First-principles data

Q: What does GGA-PBEsol give for Ti2HfCN2 (space group I4/mmm)?
A: The room-temperature resistivity is 25.1 μΩ·cm.

Task: estimate the GGA-PBEsol result for HfWC (space group P3m1) (remark: doubtful).
Answer: room-temperature resistivity 89.8 μΩ·cm

Task: estimate the GGA-PBEsol result for TiWN (space group P3m1) (constrained to the TiWC lattice).
Answer: room-temperature resistivity 17.0 μΩ·cm

Q: What does GGA-PBEsol give for IrCu (space group Pmmn)?
A: The room-temperature resistivity is 17.2 μΩ·cm.

Q: What does GGA-PBEsol give for ZrWC (space group P3m1) (remark: doubtful)?
A: The room-temperature resistivity is 144.1 μΩ·cm.

Q: What does r²SCAN give for AuCu3-type YIn3 (space group Pm-3m)?
A: The room-temperature resistivity is 13.2 μΩ·cm.
In the lab, YIn3 (Pm-3m) shows a resistivity of 8 μΩ cm (single crystal, 295 K, four-wire resistance).

Task: estimate the GGA-PBEsol result for A15 Nb3Os.
Answer: room-temperature resistivity 25.5 μΩ·cm

Q: What does r²SCAN give for ZrVB2 (space group P4/mmm)?
A: The room-temperature resistivity is 11.0 μΩ·cm.

Task: estimate the GGA-PBEsol result for NiRhAl2 (space group P4/mmm).
Answer: room-temperature resistivity 9.9 μΩ·cm

Task: estimate the r²SCAN result for TiB2 (space group P6/mmm) (constrained to the MgB2 lattice).
Answer: room-temperature resistivity 10.0 μΩ·cm
As measured, unstrained TiB2 (P6/mmm) has a resistivity of 6.6 μΩ cm (single crystal, 298 K, four-point ac impedance).

Task: estimate the GGA-PBEsol result for Au (space group Fm-3m).
Answer: room-temperature resistivity 2.4 μΩ·cm
Measurements on it find a resistivity of 2.3 μΩ cm (fcc, 293 K).

Task: estimate the GGA-PBEsol result for hexagonal WC (biaxially strained by +0.75% in the (10-10) plane).
Answer: room-temperature resistivity 11.7 μΩ·cm
Experimentally, unstrained WC (P-6m2) has a resistivity of 20 μΩ cm (298 K).